First-principles data

We ran optB86b-vdW on orthorhombic Ti3VSi4 [Pmmm, orthorhombic] (biaxially strained by -1.5% in the (010) plane) and found that its electronic density of states near the Fermi level (within about 0.2 eV) is 0.629 states/eV per atom.

When hexagonal Au2In [P6_3/mmc, hexagonal] is calculated with LDA, the electronic density of states near the Fermi level (within about 0.2 eV) is 0.279 states/eV per atom.

When tetragonal YMnSi [P4/nmm, tetragonal] is calculated with GGA-PBEsol, the electronic density of states near the Fermi level (within about 0.2 eV) is 0.816 states/eV per atom, the spin polarization near the Fermi level is -39.67 % and the largest local magnetic moment (spin contribution) is 1.956 μ_B.

We ran GGA-PBE on MnFeNi2 [I-4m2] (+3.6% biaxial strain in the (001) plane) (remark: not the ground state) and found that its electronic density of states near the Fermi level (within about 0.2 eV) is 0.939 states/eV per atom, its mean Fermi speed is 2.167 10⁵ m/s, its spin polarization near the Fermi level is -12.83 % and its largest local magnetic moment (spin contribution) is 3.023 μ_B.

When rhombohedral Sn4As3 [R-3m, rhombohedral] is calculated with GGA-PBEsol (remark: doubtful), the electronic density of states near the Fermi level (within about 0.2 eV) is 0.335 states/eV per atom.

We ran GGA-PBEsol on cubic HfC [Fm-3m, cubic] (at the lattice parameters of TiC) and found that its electronic density of states near the Fermi level (within about 0.2 eV) is 0.124 states/eV per atom.

When hexagonal Ta2VN3 [P-6, hexagonal] is calculated with vdW-DF2, the electronic density of states near the Fermi level (within about 0.2 eV) is 0.226 states/eV per atom.

As measured, Au3Fe (alloy, Fm-3m) has an ordered moment of 3 μB (for Fe, SQUID magnetometry). When monoclinic Au3Fe [C2/m, monoclinic] is calculated with GGA-PBEsol, the electronic density of states near the Fermi level (within about 0.2 eV) is 0.704 states/eV per atom, the mean Fermi speed is 4.009 10⁵ m/s, the spin polarization near the Fermi level is -61.75 % and the largest local magnetic moment (spin contribution) is 2.972 μ_B.

We ran SCAN on hexagonal TaWS4 [P-6m2, hexagonal] and found that its electronic density of states near the Fermi level (within about 0.2 eV) is 0.376 states/eV per atom.

When hexagonal TaMoN2Br2 [P-6m2, hexagonal] (at the lattice parameters of TaMoN2I2) is calculated with GGA-PBE, the electronic density of states near the Fermi level (within about 0.2 eV) is 1.153 states/eV per atom and the largest local magnetic moment (spin contribution) is 0.000 μ_B.

When rhombohedral Sc2SeTe2 [R-3m, rhombohedral] is calculated with PBE+D3(BJ), the electronic density of states near the Fermi level (within about 0.2 eV) is 0.116 states/eV per atom.

We ran r²SCAN on ZrTiNi2 [Pm] and found that its electronic density of states near the Fermi level (within about 0.2 eV) is 0.611 states/eV per atom and its mean Fermi speed is 2.718 10⁵ m/s.

When trigonal CrMoN2 [P-3m1, trigonal] (biaxially strained by +1.2% in the (0001) plane) is calculated with WC (remark: doubtful), the electronic density of states near the Fermi level (within about 0.2 eV) is 0.702 states/eV per atom and the mean Fermi speed is 4.205 10⁵ m/s.

We ran PBE+D3(BJ) on LaAgPb5 [P4/mmm] (+1.5% biaxial strain in the (001) plane) and found that its electronic density of states near the Fermi level (within about 0.2 eV) is 0.449 states/eV per atom.

Measurements on unstrained CoNi3 (Fm-3m) find an ordered moment of 1.9 μB (for Co, neutron diffraction). We ran LDA on rhombohedral CoNi3 [R-3m, rhombohedral] (biaxially strained by +1.5% in the (0001) plane) and found that its electronic density of states near the Fermi level (within about 0.2 eV) is 1.281 states/eV per atom, its mean Fermi speed is 2.786 10⁵ m/s, its spin polarization near the Fermi level is -72.11 %, its largest local magnetic moment (spin contribution) is 1.553 μ_B, its strain energy is 7.331 meV atom⁻¹ and its average of the two in-plane principal stresses (tension taken as positive) is 7.625 GPa.

We ran GGA-PBEsol on monoclinic TaNbCN [Pm, monoclinic] (biaxially strained by -1% in the (001) plane) and found that its electronic density of states near the Fermi level (within about 0.2 eV) is 0.523 states/eV per atom, its strain energy is 5.213 meV atom⁻¹ and its average of the two in-plane principal stresses (tension taken as positive) is -7.592 GPa.

We ran LDA on CdSn2CuO4 [Imm2] and found that its electronic density of states near the Fermi level (within about 0.2 eV) is 0.362 states/eV per atom and its largest local magnetic moment (spin contribution) is 0.000 μ_B.

We ran WC on orthorhombic FeIrNi [Imm2, orthorhombic] (remark: not the ground state; doubtful) and found that its electronic density of states near the Fermi level (within about 0.2 eV) is 1.213 states/eV per atom and its mean Fermi speed is 2.862 10⁵ m/s.

We ran rSCAN on tetragonal ordered W0.5Mo0.5Se3 [P4mm, tetragonal] (remark: doubtful) and found that its electronic density of states near the Fermi level (within about 0.2 eV) is 0.286 states/eV per atom.

When CrNbS2Se2 [P3m1] (on the lattice of CrVS2Se2) is calculated with rev-vdW-DF2 (remark: doubtful), the electronic density of states near the Fermi level (within about 0.2 eV) is 0.533 states/eV per atom.

We ran r²SCAN on orthorhombic TiVSi2 [Immm, orthorhombic] and found that its electronic density of states near the Fermi level (within about 0.2 eV) is 0.560 states/eV per atom and its mean Fermi speed is 4.577 10⁵ m/s.

We ran LDA on trigonal Ru2Ni [P-3m1, trigonal] and found that its electronic density of states near the Fermi level (within about 0.2 eV) is 1.343 states/eV per atom and its mean Fermi speed is 3.765 10⁵ m/s.

We ran GGA-PBE on Co3Sn2 [R-3m] and found that its electronic density of states near the Fermi level (within about 0.2 eV) is 1.193 states/eV per atom, its spin polarization near the Fermi level is -51.99 % and its largest local magnetic moment (spin contribution) is 0.516 μ_B.

We ran GGA-PBEsol on rhombohedral Nb2Si3C5 [R3m, rhombohedral] (at 6 GPa) and found that its electronic density of states near the Fermi level (within about 0.2 eV) is 0.243 states/eV per atom.

We ran PBE+D3(BJ) on PtPb2 [P-3m1] and found that its electronic density of states near the Fermi level (within about 0.2 eV) is 0.457 states/eV per atom, its mean Fermi speed is 9.677 10⁵ m/s, its Voigt–Reuss–Hill shear modulus is 13.70 GPa, its Young's modulus E in the Hill approximation is 37.71 GPa, its elastic modulus C11 is 63.69 GPa and its elastic modulus C12 is 34.84 GPa.

When hexagonal HfMoN2 [P-6m2, hexagonal] (at 3 GPa) is calculated with GGA-PBE, the electronic density of states near the Fermi level (within about 0.2 eV) is 0.268 states/eV per atom and the mean Fermi speed is 2.327 10⁵ m/s.

We ran r²SCAN+rVV10 on trigonal WZrSe4 [P3m1, trigonal] and found that its electronic density of states near the Fermi level (within about 0.2 eV) is 0.303 states/eV per atom.

We ran rSCAN on AlSb [P63/mmc] and found that its electronic density of states near the Fermi level (within about 0.2 eV) is 0.316 states/eV per atom and its mean Fermi speed is 8.357 10⁵ m/s.

We ran GGA-PBE on trigonal AuInSe2 [P3m1, trigonal] and found that its electronic density of states near the Fermi level (within about 0.2 eV) is 0.180 states/eV per atom, its Voigt–Reuss–Hill shear modulus is 9.23 GPa, its Young's modulus E in the Hill approximation is 25.24 GPa, its elastic modulus C11 is 77.20 GPa, its elastic modulus C12 is 57.12 GPa and its elastic modulus C13 is 11.67 GPa.

We ran AM05 on B1 ZrN (uniaxial ε_[001] = +2.25%, ε⊥ = 0) and found that its electronic density of states near the Fermi level (within about 0.2 eV) is 0.337 states/eV per atom, its mean Fermi speed is 10.01 10⁵ m/s, its strain energy is 9.780 meV atom⁻¹ and its axial stress under uniaxial loading (tensile positive) is 11.34 GPa.

We ran GGA-PBE on TiCo [P-6m2] and found that its electronic density of states near the Fermi level (within about 0.2 eV) is 1.400 states/eV per atom and its mean Fermi speed is 2.149 10⁵ m/s.

When monoclinic VSnS4 [C2/m, monoclinic] (+1.6% uniaxial deformation along [001]) is calculated with PBE+D3(BJ), the electronic density of states near the Fermi level (within about 0.2 eV) is 0.452 states/eV per atom, the spin polarization near the Fermi level is 52.41 %, the largest local magnetic moment (spin contribution) is 0.740 μ_B, the strain energy is 1.762 meV atom⁻¹ and the axial stress under uniaxial loading (tensile positive) is 1.901 GPa.